Crystal  Space group  System  observed  Functional  Remark  Result
tin(II) telluride (SnTe)  -  isolated sheet, ε$_{yy}$ = +1.5%, other strain components zero, y in-plane and ⊥ shortest lattice vector  -  PBEsol  -  avg. NN distance r$_{NN}$ 2.881 Å; vertical height h between the lowest and highest atoms 3.118 Å; shortest Sn–X distance (X in the first shell) 2.881 Å; longest center-to-vertex distance in the Sn coordination polyhedron 3.198 Å
orthorhombic zirconium titanium germanide ZrTiGe$_{2}$  Amm2, No. 38  biaxially strained by -1% in the (001) plane  -  LDA  -  longest center-to-vertex distance in the Zr coordination polyhedron 3.237 Å; out-of-plane strain normal to (001) 1.118 %
HfTaO4  R-3m  -  -  MACE-MPA-0 (machine-learned potential)  without LO-TO splitting  top zone-centre optical mode 529 cm⁻¹
rhombohedral indium monoselenide (InSe)  R3m, No. 160  biaxially strained by -0.75% in the (0001) plane  -  PBE+D3(BJ)  -  atomic volume 29 A^3/atom
B2 ruthenium aluminide  -  biaxially strained by +1% in the (001) plane  unstrained RuAl (Pm-3m): band gap = 0 eV (metallic, no gap)  revPBE  -  calculated band gap 0.0 eV
AgAlSSe  Cc  -  -  LDA  -  CBM effective mass 0.17 m_0
hexagonal intermetallic LaPt$_{5}$  P6/mmm, No. 191  -  a = 5.393, c = 4.388 Å  PBEsol  -  calculated density 16.85 g/cm³; avg. NN distance r$_{NN}$ 2.755 Å; a 5.380 Å; unit cell dimension c 4.379 Å; average of the 18 shortest interatomic distances from the La site 3.348 Å
InGaSSe  -  isolated sheet, both in-plane lattice constants changed by +1.5%  -  PET-OMat-S+D3(BJ) (machine-learned potential)  without LO-TO splitting  top zone-centre optical mode 287 cm⁻¹
vacancy-ordered double perovskite rubidium hexachlorotellurate  Fm$\bar{3}$m, No. 225  biaxially strained by -3.6% in the (001) plane  unstrained Rb2TeCl6 (Fm-3m): optical gap = 2.38 eV (300 K, diffuse reflectance)  PBE0@PBE  -  calculated band gap 4.0 eV
skutterudite BaFe$_{4}$Sb$_{12}$  -  -  a = 9.2 Å (filled skutterudite)  PBE  -  calculated density 7.649 g/cm³; avg. NN distance r$_{NN}$ 2.630 Å; a 9.248 Å; average of the 12 shortest interatomic distances from the Ba site 3.475 Å
trigonal InGa$_{3}$Se$_{3}$S  P3m1, No. 156  3 GPa  -  LDA  -  directionally averaged hole effective mass (harmonic mean) 0.151 m_0
monoclinic indium gallium aluminum arsenide InGaAlAs$_{3}$  Cm, No. 8  -  -  r2SCAN  without LO-TO splitting  top zone-centre optical mode 352 cm⁻¹
trigonal W$_{4}$S$_{5}$Se$_{3}$  P3m1, No. 156  biaxially strained by -1% in the (0001) plane  -  PET-OMAD-S+D3(BJ) (machine-learned potential)  -  atomic volume 17 A^3/atom
CuAu-type InGaP$_{2}$  -  -  -  GFN1-xTB (tight binding)  -  polycrystalline shear modulus in the Voigt-Reuss-Hill approximation 33.17 GPa; Hill Young's modulus E$_{H}$ 86.28 GPa; second-order elastic constant C$_{11}$ 123.2 GPa; second-order elastic constant C$_{12}$ 35.77 GPa; second-order elastic constant C$_{13}$ 57.05 GPa; second-order elastic constant C$_{33}$ 102.7 GPa
trigonal AlB$_{2}$P$_{3}$  P$\bar{3}$m1, No. 164  -  -  r2SCAN+D4  -  DOS near E$_{F}$ (about ±0.4 eV) 0.230 states/eV per atom
WTiO4  Cmmm  +1.5% uniaxial strain along [100]  -  PET-OMAD-S (machine-learned potential)  -  atomic volume 11 A^3/atom
tetragonal Sc$_{2}$PCl$_{3}$  P4/mmm, No. 123  -  -  PET-MAD-S 1.6 (machine-learned potential)  -  atomic volume 23 A^3/atom
trigonal CdHgSeTe  P3m1, No. 156  -  -  MACE-MPA-0+D3(BJ) (machine-learned potential)  -  bulk modulus B$_{0}$ 41 GPa
CoCuRh4O8  F-43m  -2.25% uniaxial strain along [001]  -  PET-OMat-S (machine-learned potential)  -  atomic volume 11 A^3/atom
tetragonal titania (TiO$_{2}$)  P4$_{2}$/nmc, No. 137  -  TiO2 (phase not stated): band gap = 3.03 eV (300 K)  GW (G₀W₀@PBE)  -  calculated band gap 3.9 eV
Nb$_{2}$CSb MAX phase  -  -  -  PBEsol  without LO-TO splitting  top zone-centre optical mode 617 cm⁻¹
Rb4TiPtBr12  P-3m1  +1.6% biaxial strain in the (0001) plane, other dimensions held  -  PBEsol  -  CBM effective mass 0.84 m_0
monoclinic Cd$_{3}$Zn$_{3}$S$_{5}$Se  Cm, No. 8  -  -  PET-OMat-S (machine-learned potential)  -  heat of formation -0.7 eV/atom
alpha′-Ag$_{3}$In  Pm$\bar{3}$m, No. 221  -  -  PBEsol  doubtful  DOS near E$_{F}$ (about ±0.2 eV) 0.317 states/eV per atom; mean Fermi speed 11.75 10⁵ m/s
orthorhombic dysprosium yttrium cobalt germanide DyY$_{2}$CoGe$_{2}$  Pnma, No. 62  -  -  PBE  -  atomic volume 22 A^3/atom
2H-chromium diselenide  -  -  -  rVV10  without LO-TO splitting  top zone-centre optical mode 382 cm⁻¹
hexagonal niobium ditelluride (NbTe$_{2}$)  P6$_{3}$/mmc, No. 194  -  NbTe2 (monoclinic distorted 1T, C2/m): highest zone-centre phonon = 254.1 cm⁻¹ (Raman spectroscopy)  r2SCAN+rVV10  without LO-TO splitting  top zone-centre optical mode 258 cm⁻¹
monoclinic sodium ferrite (NaFeO$_{2}$)  C2/m, No. 12  -  NaFeO2 (phase not stated): density = 4.05 g/cm³  PBE  -  a 5.374 Å; unit-cell parameter b 3.013 Å; unit cell dimension c 5.667 Å; calculated density 4.236 g/cm³; avg. NN distance r$_{NN}$ 2.128 Å; β (conventional cell) 108.7 degrees
RuCoSi4  R-3m  -  -  WC  -  DOS near E$_{F}$ (about ±0.2 eV) 0.329 states/eV per atom
orthorhombic SnGeSiCO$_{8}$  Imm2, No. 44  -  -  PBEsol  -  calculated density 4.224 g/cm³; avg. NN distance r$_{NN}$ 1.578 Å; a 5.968 Å; unit-cell parameter b 6.736 Å; unit cell dimension c 7.030 Å; average of the 6 shortest interatomic distances from the C site 2.251 Å
Bi$_{4}$Sb$_{2}$Te$_{9}$  -  isolated sheet, both in-plane lattice constants changed by +1%  -  PET-OMat-S+D3(BJ) (machine-learned potential)  -  E$_{strain}$ 1.283 meV atom⁻¹; mean in-plane stress (σ$_{xx}$ + σ$_{yy}$)/2 (negative in compression) 0.629 N/m
Ga$_{2}$SeS  -  isolated sheet  -  PBEsol  doubtful  EA 3.8 eV